According to r²SCAN, the mercury manganese sulfide HgMnS2 in R-3m has a largest sphere-integrated spin magnetic moment of 3.10 Bohr magnetons.
According to r²SCAN, the zirconium iron germanide Zr2FeGe in P2_1/m has a largest sphere-integrated spin magnetic moment of 2.28 Bohr magnetons.
According to r²SCAN+rVV10, the rubidium potassium protactinium selenide RbK3Pa2Se6 in C2/m has a largest sphere-integrated spin magnetic moment of 0.95 Bohr magnetons.
According to r²SCAN, the barium chromium arsenide BaCr2As2 in I4/mmm has a largest sphere-integrated spin magnetic moment of 3.17 Bohr magnetons. When it is measured, the ordered moment is 1.88 μB (ThCr2Si2 type tetragonal, for Cr, 2 K, powder neutron diffraction).
According to r²SCAN+U, the lead gallium uranium iodide PbGa2UI8 in P2/m has a largest sphere-integrated spin magnetic moment of 2.14 Bohr magnetons.
At the r²SCAN level, Ca2MnGa3 in P63/mmc shows a largest sphere-integrated spin magnetic moment of 3.78 Bohr magnetons and an altermagnetic stabilisation energy, min E_other − min E_AM of -39 meV per magnetic atom.
At the r²SCAN+U level, ZnMnO3 in Pnma shows a largest sphere-integrated spin magnetic moment of 2.57 Bohr magnetons, a splitting between spin-up and spin-down bands averaged over the top 1 eV of filled states of 0.038 eV, a mean spin splitting ⟨ΔE_s⟩ of the empty bands (lowest 1 eV) of 0.033 eV and an altermagnetic stabilisation energy, min E_other − min E_AM of 2.9 meV per magnetic atom.
According to r²SCAN, the hafnium cobalt phosphide Hf2CoP2 in P6_3/mmc has a largest sphere-integrated spin magnetic moment of 0.69 Bohr magnetons.
According to r²SCAN, intermetallic NaLi2GdBi2 in P-3m1 has a largest sphere-integrated spin magnetic moment of 7.08 Bohr magnetons.
According to r²SCAN, the gadolinium aluminum oxide Gd3AlO in Pm-3m has a largest sphere-integrated spin magnetic moment of 7.02 Bohr magnetons.
According to r²SCAN+rVV10, the cesium gadolinium mercury selenide CsGdHgSe3 in Cmcm has a largest sphere-integrated spin magnetic moment of 6.99 Bohr magnetons and an altermagnetic stabilisation energy, min E_other − min E_AM of -1.1 meV per magnetic atom.
At the r²SCAN level, the yttrium iron carbide YFeC in Imma shows a largest sphere-integrated spin magnetic moment of 1.98 Bohr magnetons.
At the r²SCAN level, intermetallic Sc6FeCu5 in Immm shows a largest sphere-integrated spin magnetic moment of 1.62 Bohr magnetons.
At the r²SCAN level, the titanium aluminum germanide Ti8AlGe2 in C2/m shows a largest sphere-integrated spin magnetic moment of 0.80 Bohr magnetons.
According to r²SCAN+U, Sr2NiWO6 in I4/m has a largest sphere-integrated spin magnetic moment of 1.71 Bohr magnetons. In experiments on it, the ordered moment is 1.9 μB (tetragonal B-site ordered double perovskite, for Ni, 1.5 K, neutron powder diffraction).
According to r²SCAN, the titanium chromium silicide Ti4Cr2Si5 in Ibam has a largest sphere-integrated spin magnetic moment of 1.54 Bohr magnetons and an altermagnetic stabilisation energy, min E_other − min E_AM of -18 meV per magnetic atom.
According to r²SCAN, the iron aluminum silicide Fe4Al3Si in P4/mmm has a largest sphere-integrated spin magnetic moment of 2.56 Bohr magnetons.
At the r²SCAN level, intermetallic CeCuGa3 in I4mm shows a largest sphere-integrated spin magnetic moment of 0.95 Bohr magnetons.
According to r²SCAN, intermetallic Mn2CuAu9 in P4/mmm has a largest sphere-integrated spin magnetic moment of 4.39 Bohr magnetons.
According to r²SCAN, Y3Co2Ge3 in Cmcm has a largest sphere-integrated spin magnetic moment of 1.32 Bohr magnetons and an altermagnetic stabilisation energy, min E_other − min E_AM of -41 meV per magnetic atom.
According to r²SCAN+U, the sodium copper iron oxide Na4Cu3FeO8 in R-3m has a largest sphere-integrated spin magnetic moment of 4.01 Bohr magnetons.
According to r²SCAN, MoCoNi2 in I-4m2 has a largest sphere-integrated spin magnetic moment of 1.35 Bohr magnetons.
According to r²SCAN, the yttrium iron telluride Y7Fe2Te2 in Imm2 has a largest sphere-integrated spin magnetic moment of 2.58 Bohr magnetons.
At the r²SCAN+U level, Cs2MnSiO4 in Cmc2_1 shows a largest sphere-integrated spin magnetic moment of 3.98 Bohr magnetons, a splitting between spin-up and spin-down bands averaged over the top 1 eV of filled states of 0.002 eV, a mean spin splitting ⟨ΔE_s⟩ of the empty bands (lowest 1 eV) of 0.015 eV and an altermagnetic stabilisation energy, min E_other − min E_AM of 0.3 meV per magnetic atom.
At the r²SCAN level, the calcium copper platinum oxide CaCu3Pt4O12 in Im-3 shows a largest sphere-integrated spin magnetic moment of 0.61 Bohr magnetons.
According to r²SCAN, the barium iridium oxide Ba3IrO6 in Fm-3m has a largest sphere-integrated spin magnetic moment of 1.18 Bohr magnetons.
According to r²SCAN, CrMn2SbN in P4/mmm has a largest sphere-integrated spin magnetic moment of 3.54 Bohr magnetons.
According to r²SCAN, Mn8Si2B3 in Pmmn has a largest sphere-integrated spin magnetic moment of 3.16 Bohr magnetons.
According to r²SCAN+U, the nickel vanadium oxide NiV2O6 in C2/m has a largest sphere-integrated spin magnetic moment of 1.69 Bohr magnetons.
According to r²SCAN, Ti5Ta in Cm has a largest sphere-integrated spin magnetic moment of 0.46 Bohr magnetons.
At the r²SCAN level, the barium iridium oxide Ba2IrO4 in P2_1/c shows a largest sphere-integrated spin magnetic moment of 1.15 Bohr magnetons and an altermagnetic stabilisation energy, min E_other − min E_AM of -6.2 meV per magnetic atom. Experiment gives Ba2IrO4 (I4/mmm) an ordered moment of 0.34 μB (for Ir, muon spin rotation).
At the r²SCAN level, Sc2V2Ge2C in I4/mmm shows a largest sphere-integrated spin magnetic moment of 0.83 Bohr magnetons and an altermagnetic stabilisation energy, min E_other − min E_AM of -65 meV per magnetic atom.